Calculations on tetragonal Hg2SnGeAs2P2 (P-4, no. 81) (2 + 2 superlattice) with PBEsol yield a ΔE_f of 0.03 eV atom⁻¹.
Calculations on SrEu2Bi2 (P-3m1) with r2SCAN yield a mean density of states in a window of roughly ±0.4 eV centred on E_F of 2.627 states/eV per atom, a spin polarization near E_F of 99.39 % and a largest local spin magnetic moment μ_spin of 6.592 μB.
With SevenNet-0+D3(BJ) (machine-learned potential), we obtain for rhombohedral NbSe2H (R3m, no. 160) an atomic volume of 18.2 Å³/atom.
Calculations on orthorhombic YLuBiO2 (Cmmm, no. 65) (1 + 1 superlattice) with mBEEF yield a mean density of states in a window of roughly ±0.4 eV centred on E_F of 0.111 states/eV per atom.
With PBEsol, we obtain for monoclinic Pt2SnGeO2 (Pc, no. 7) (1 + 1 superlattice) an average electron effective mass of 0.28 m0.
With HSE06, we obtain for orthorhombic BaSrNi2Zn2Si4 (C222, no. 21) an atomic volume of 18.2 Å³/atom.
Calculations on Fe2CoAl4 (I4/mmm) with PBEsol yield an atomic volume of 12.9 Å³/atom.
Calculations on HfTiGe2O8 (P2/c) (2 + 2 superlattice) with CHGNet 0.3.0+D3(BJ) (machine-learned potential) yield an atomic volume of 10.0 Å³/atom.
With HSE03, we obtain for a freestanding sheet of MnSeTe (two layers, parallel, Se over Se) (remark: doubtful) a vacuum work function of 4.88 eV.
With MS0, we obtain for monoclinic BiSbNb2O8 (Cm, no. 8) (1 + 1 superlattice) an E_onset (α = 10 μm⁻¹) of 3.563 eV, a R(589 nm) of 20.82 %, an index of refraction n for 589 nm light of 2.679, an imaginary refractive index (589 nm) of 0.000, an index of refraction n for 193 nm light of 1.947 and an imaginary refractive index (193 nm) of 1.866.
With optB88-vdW, we obtain for hexagonal YLu (P-6m2, no. 187) (3 + 3 superlattice) a mean density of states in a window of roughly ±0.4 eV centred on E_F of 1.629 states/eV per atom.
Calculations on TaAg (Cmme) with MACE-MPA-0 (machine-learned potential) yield a ΔE_f of 0.12 eV atom⁻¹.
Calculations on orthorhombic InAu2Bi (Amm2, no. 38) with PET-OMAD-S (machine-learned potential) yield a bulk modulus B of 82 GPa.
Calculations on monoclinic HfZrI4Cl2 (Pm, no. 6) (2 + 2 superlattice) with HSEsol (remark: doubtful: the cells may differ in a second way, such as a distortion that only some of them made, so their differences needn't come from the stated change) yield a calculated E_g of 0.53 eV.
With PBEsol, we obtain for hexagonal Sr2AgPdAu8 (P-6m2, no. 187) (2 + 2 superlattice) a ΔE_f of -0.44 eV atom⁻¹.
Calculations on chalcopyrite CuAlS2 with PBEsol yield an atomic volume of 18.1 Å³/atom. In the lab, it shows a volume of 18.57 Å³/atom (diffraction).
Calculations on rhombohedral CdZn5Se6 (R3, no. 146) with PET-OMAD-S (machine-learned potential) yield a ΔE_f of -0.65 eV atom⁻¹.
With PBEsol+SOC, we obtain for Co2PtPdCuSi (Pmm2) (1 + 1 superlattice) a mean density of states in a window of roughly ±0.4 eV centred on E_F of 0.987 states/eV per atom, a largest local spin magnetic moment μ_spin of 1.276 μB and a magnitude of the largest atomic orbital magnetic moment of 0.092 μB.
Calculations on trigonal SiGeS4 (P-3m1, no. 164) (1 + 1 superlattice) with rVV10 yield a bulk modulus B of 43 GPa.
Calculations on orthorhombic SrLaRh (Cmcm, no. 63) with r2SCAN yield an atomic volume of 33.0 Å³/atom.
With r2SCAN, we obtain for NiPdB (P4/nbm) (2 + 2 superlattice) a ΔE_f of -0.13 eV atom⁻¹.
Calculations on L12 ZrIr3 (Pm-3m, no. 221) with PBEsol yield a calculated E_g of 0.00 eV.
Calculations on orthorhombic AgIn3SbAsSe2 (Pmm2, no. 25) (3 + 3 superlattice) with PET-OMAD-S (machine-learned potential) yield an atomic volume of 29.3 Å³/atom.
Calculations on orthorhombic MnIr5 (Cmmm, no. 65) with r2SCAN (remark: doubtful: it includes the strain energy of another functional's geometry) yield a ΔE_f of -0.14 eV atom⁻¹.
Calculations on orthorhombic Ta5V5Ru2 (Pmma, no. 51) (2 + 2 superlattice) with r2SCAN yield a calculated E_g of 0.00 eV.
With r2SCAN, we obtain for orthorhombic Ca4AgAuN2 (Amm2, no. 38) (1 + 1 superlattice) a mean Au–neighbor distance (2 nearest neighbors) of 2.829 angstrom.
Calculations on orthorhombic Ba2Ga6SiGe (Aem2, no. 39) (2 + 2 superlattice) with r2SCAN yield a ΔE_f of -0.44 eV atom⁻¹.
Calculations on Nb6CoRh (Pm-3) (1 + 1 superlattice) with HSE06 yield a calculated E_g of 0.00 eV.
Calculations on tetragonal Ti2CO (P4/mmm, no. 123) with LAK (remark: doubtful: it includes the strain energy of another functional's geometry) yield a ΔE_f of -1.80 eV atom⁻¹.
With PBEsol, we obtain for cubic Co3Al (Fm-3m, no. 225) a mean density of states in a window of roughly ±0.4 eV centred on E_F of 1.181 states/eV per atom, a spin polarization near E_F of -63.83 % and a largest local spin magnetic moment μ_spin of 1.692 μB.
Calculations on orthorhombic ZrI2Cl (Ama2, no. 40) with vdW-DF (remark: doubtful: it includes the strain energy of another functional's geometry) yield a ΔE_f of -1.59 eV atom⁻¹.
With PET-OMat-S (machine-learned potential), we obtain for TiRhCu2Ni2 (Imm2) (1 + 1 superlattice) a Voigt–Reuss–Hill shear modulus of 78.97 GPa, a Young's modulus (Voigt–Reuss–Hill average) of 207.3 GPa, a highest zone-center phonon frequency of the computed cell of 411.3 cm⁻¹, a Poisson's ratio (Voigt–Reuss–Hill average) of 0.313, a longitudinal wave velocity of the polycrystalline aggregate of 5.737 km/s and a S-wave velocity of the polycrystalline material of 2.994 km/s.